Task: estimate the WC result for the (100) surface of MoGeSi (I4mm) (9.8 Å film).
Answer: DOS near E_F (about ±0.2 eV) 0.564 states/eV per atom

Q: What does DFT-PBEsol give for a neutral hafnium vacancy (site 1 of 2) in orthorhombic ordered Hf0.75Zr0.25O2 (Amm2) (cell size N_atoms = 24)?
A: The mean outward displacement of first-shell atoms from the defect site is 0.064 angstrom and the largest atomic shift in the host crystal is 0.304 angstrom.

Q: What does DFT (LDA) give for a neutral scandium vacancy (3-fold site) in hexagonal Sc2SeTe2 (P-6m2) (cell size N_atoms = 35) (remark: doubtful)?
A: The DOS near E_F (about ±0.4 eV) is 0.124 states/eV per atom.

Q: What does DFT-PBEsol give for a neutral lithium vacancy in orthorhombic LiAg3O2 (lithium silver oxide) (Ibam) (24-atom supercell, referenced to the pure elements)?
A: The E_f is 3.5 eV.

Q: What does AM05 give for cubic CuAg3Br4 (copper silver bromide) (P-43m)?
A: The conduction-band effective mass is 0.20 m_e.

Q: What does DFT (r2SCAN) give for a neutral tungsten vacancy in hexagonal ordered W0.5Mo0.5N (P-6m2) (cell size N_atoms = 36)?
A: The DOS near E_F (about ±0.4 eV) is 0.452 states/eV per atom.

Q: What does vdW-DF-cx give for tetragonal rutile vanadium(IV) oxide?
A: The magnetic moment per atom is 0.3 μB/atom.

Task: estimate the DFT (r2SCAN) result for a (001)-oriented surface of monoclinic intermetallic CoPt (P2/m) (12.9 Å thick film) (remark: doubtful: it includes the strain energy of another functional's geometry).
Answer: E_surf 1.8 J/m2

Q: What does SevenNet-l3i5 (machine-learned potential) give for a (100)-oriented surface of orthorhombic Zn2CdO3 (zinc cadmium oxide) (Cmc21) (15.4 Å thick film)?
A: The E_surf is 0.8 J/m2.

Q: What does MS2 give for a (100)-oriented surface of orthorhombic ordered InSe0.5S0.5 (Pmn21) (8.1 Å thick film) (remark: doubtful: it includes the strain energy of another functional's geometry)?
A: The E_surf is 0.2 J/m2.

Task: estimate the DFT (LDA) result for a (0001)-oriented surface of hcp elemental cadmium (10.6 Å thick film) (remark: doubtful: the k-mesh, or the interpolation on it, may be too coarse).
Answer: work function φ 4.0 eV
Measurements on Cd (P63/mmc) find a work function of 4.22 eV (polycrystal or average over low-index faces).

Task: estimate the SevenNet-0 (machine-learned potential) result for PdNiGeSi (Pmn21) (remark: doubtful: it relaxed to a cell whose proportions differ from the given one's by over 8%).
Answer: bulk modulus B 140 GPa

Q: What does DFT-PBEsol give for a (11-20)-oriented surface of delafossite PtCoO2 (4.2 Å thick film)?
A: The E_surf is 2.0 J/m2.

Task: estimate the PET-OMat-S (machine-learned potential) result for chromium replacing vanadium in tetragonal V2CoNiSi2 (vanadium cobalt nickel silicide) (P-4m2) (1 out of 8).
Answer: ΔE_sub 0.9 eV

Task: estimate the DFT (LDA) result for a nanosheet of Al5GaSe6 (aluminum gallium selenide) (remark: doubtful: it includes the strain energy of another functional's geometry).
Answer: alloy formation energy referenced to the corresponding GaSe and AlSe sheets -3.574 meV atom⁻¹

Task: estimate the DFT-PBEsol result for a sheet of In3Sb3SeS2Te6.
Answer: mean NN distance 2.832 angstrom, vertical distance between the top and bottom atoms 6.914 angstrom, cell parameter a 7.168 angstrom, mean bond length at the Se site for 3-fold coordination 2.811 angstrom and mean bond length at the S site for 3-fold coordination 2.684 angstrom

Task: estimate the EAM (force field) result for FeCo4 (I4/mmm).
Answer: isotropic shear modulus μ (Hill approximation) 52.64 GPa, Hill-averaged Young's modulus 142.6 GPa, second-order elastic constant C11 266.0 GPa, second-order elastic constant C12 74.34 GPa, second-order elastic constant C13 151.1 GPa and second-order elastic constant C33 184.6 GPa

Q: What does DFT-PBEsol give for rhombohedral intermetallic Ni3Au2 (R-3m)?
A: The E_form is 0.2 eV atom⁻¹.

Q: What does WC give for tetragonal intermetallic YScCu2 (P4/mmm)?
A: The calculated bandgap is 0.0 eV.

Task: estimate the DFT (r2SCAN) result for the (001) surface of YNbO4 (P2/c) (10.6 Å film).
Answer: calculated lowest direct bandgap 3.901 eV
As measured, YNbO4 (C2/c) has an optical gap of 4.4 eV (at an unstated temperature, from Tauc plots of transmittance, on a single crystal).

Task: estimate the DFT-PBEsol result for rhombohedral ordered PbSe0.5Te0.5 (R-3m).
Answer: cell parameter a 4.427 angstrom, unit-cell parameter c 21.67 angstrom, ρ 8.411 g/cc, mean NN distance 3.097 angstrom and shortest interatomic distance 3.062 angstrom

Task: estimate the PET-OMat-S (machine-learned potential) result for the (100) surface of R-Nb2O5 (C2/m) (6.4 Å film).
Answer: E_surf 0.6 J/m2

Q: What does WC give for a (11-20)-oriented surface of rhombohedral Al2CTe (R3m) (9.1 Å thick film) (remark: doubtful: it includes the strain energy of another functional's geometry)?
A: The E_surf is 0.6 J/m2.

Q: What does LDA (VWN) give for monoclinic VTaTe4 (vanadium tantalum telluride) (P2/m)?
A: The calculated bandgap is 0.0 eV.

Q: What does DFT (r2SCAN) give for cubic intermetallic ZnPb (Pm-3m) (remark: doubtful)?
A: The DOS near E_F (about ±0.4 eV) is 0.452 states/eV per atom.

Q: What does PET-OMat-S (machine-learned potential) give for a (010)-oriented surface of monoclinic BaSnS2 (barium tin sulfide) (P21/c) (18.1 Å thick film)?
A: The E_surf is 0.2 J/m2.

Q: What does DFT-PBE give for a nanosheet of BiSb3Se4Te2?
A: The ionisation energy is 5.6 eV.

Task: estimate the optB88-vdW result for monoclinic MoSeTe (Pm) (remark: doubtful: it includes the strain energy of another functional's geometry).
Answer: E_form -0.4 eV atom⁻¹

Task: estimate the HSE06@PBE result for a (110)-oriented surface of B3 zinc monoxide (4.8 Å thick film).
Answer: calculated bandgap 3.2 eV
As measured, bulk ZnO (zinc blende, F-43m) has a band gap of 3.27 eV.

Q: What does DFT (LDA) give for a nanosheet of hexagonal PbBr2 (plumbous bromide) (P63mc) (thickness of 3 layers) (remark: doubtful)?
A: The ionisation energy is 7.1 eV.

Task: estimate the PBE+rVV10L result for trigonal TaNbN (tantalum niobium nitride) (P3m1).
Answer: DOS near E_F (about ±0.4 eV) 0.414 states/eV per atom

Task: estimate the DFT-PBE result for the (001) surface of TaP4 (C2/c) (5.5 Å film).
Answer: work function φ 5.1 eV